{"compound": "monoclinic C1 Cl1 La1 N2", "space_group": "P2₁/m", "method": "r2SCAN+rVV10", "shear modulus [GPa]": 41, "Young's modulus [GPa]": 106}
{"compound": "monoclinic Cr1 Li1 O3 V1", "space_group": "C2/m", "method": "PBE+U", "magnetic moment [μB/atom]": 0.5}
{"compound": "orthorhombic F5 Fe1 Mn2 O1", "space_group": "Pmn2₁", "method": "r2SCAN+U", "magnetic moment [μB/atom]": 0.0}
{"compound": "PbFCl-type lead fluoroiodide", "method": "vdW-DF-cx", "formation energy [eV/atom]": -1.5}
{"compound": "tetragonal Ac1 Fe1 Mo1 O6", "space_group": "P4/nmm", "method": "r2SCAN+U", "density [g/cm³]": 6.48, "energy above competing phases [meV/atom]": 52}
{"compound": "K2NaMnF6", "space_group": "I4/mmm", "method": "PBE0", "band gap by PBE0 [eV]": 4.34}
{"compound": "tetragonal Al4 Cr2 Sc1", "space_group": "I4/mmm", "method": "r²SCAN", "bulk modulus [GPa]": 90}
{"compound": "rock-salt EuSe", "space_group": "Fm-3m", "method": "HSE", "calculated band gap [eV]": 0.9, "experiment": "band gap = 1.8 eV (NaCl structure, 4f7 to 4f6(5d6s)1 gap)"}
{"compound": "HfO2", "space_group": "P-3m1", "method": "GGA-PBE", "magnetic moment [μB/atom]": 0.0}
{"compound": "orthorhombic Br1 Cl1 Hg1", "space_group": "Cmc2₁", "method": "HSE", "calculated band gap [eV]": 3.5}
{"compound": "Rb2Sn2O3", "space_group": "R-3m", "method": "r2SCAN+U", "density [g/cm³]": 4.65, "energy above competing phases [meV/atom]": -65}
{"compound": "orthorhombic F6 K1 Mn1 Zn1", "space_group": "Fddd", "method": "r²SCAN", "density [g/cm³]": 3.65, "energy above competing phases [meV/atom]": 52, "cohesive energy [eV/atom]": 4.02, "states at Fermi level [per eV per atom]": 0.06}
{"compound": "cubic Cs1 Se3 U1", "space_group": "Pm3̄m", "method": "r2SCAN+rVV10", "formation energy [eV/atom]": -1.5}
{"compound": "orthorhombic Co1 Cs1 Sc1 Te3", "space_group": "Cmcm", "method": "r²SCAN", "density [g/cm³]": 5.06, "cohesive energy [eV/atom]": 3.73}
{"compound": "CaMgZnN2", "space_group": "P3m1", "method": "r²SCAN", "density [g/cm³]": 4.16, "energy above competing phases [meV/atom]": -8, "cohesive energy [eV/atom]": 3.76}
{"compound": "rhombohedral Li1 N2 Ta1", "space_group": "R3̄m", "system": "no spin", "method": "r²SCAN", "density [g/cm³]": 8.61, "cohesive energy [eV/atom]": 6.01}
{"compound": "rhombohedral ordered Ba₀.₅Ca₀.₅CO₃", "space_group": "R3m", "method": "HSE", "calculated least direct gap [eV]": 5.90}
{"compound": "NaNiF2", "space_group": "P4/mmm", "system": "start: HSE06", "method": "spin-polarised G0W0 from HSE06", "margin from the conduction edge up to the lowest empty d level by G0W0 from HSE06 [eV]": 0.00}
{"compound": "trigonal B2 Eu1 F2 O3", "space_group": "P31m", "method": "the Hubbard-I limit (on PBEsol, with multiplets scaled to measurement)", "f ion's valence in the Hubbard-I limit": 2}
{"compound": "ZrPtH", "space_group": "Cmcm", "method": "r²SCAN", "formation energy [eV/atom]": -0.8}
{"compound": "Cs2AsF5", "space_group": "Cm", "method": "HSE", "calculated least direct gap [eV]": 6.28}
{"compound": "orthorhombic Cl4 Co1 Cr1", "space_group": "Fdd2", "method": "r2SCAN+U", "volume [Å³/atom]": 22}
{"compound": "orthorhombic Cr1 O2 Sr1", "space_group": "Amm2", "method": "r2SCAN+U", "calculated least direct gap [eV]": 1.32}
{"compound": "Cu2CdSnTe4", "space_group": "Pmn21", "method": "r2SCAN+rVV10", "calculated band gap [eV]": 0.2}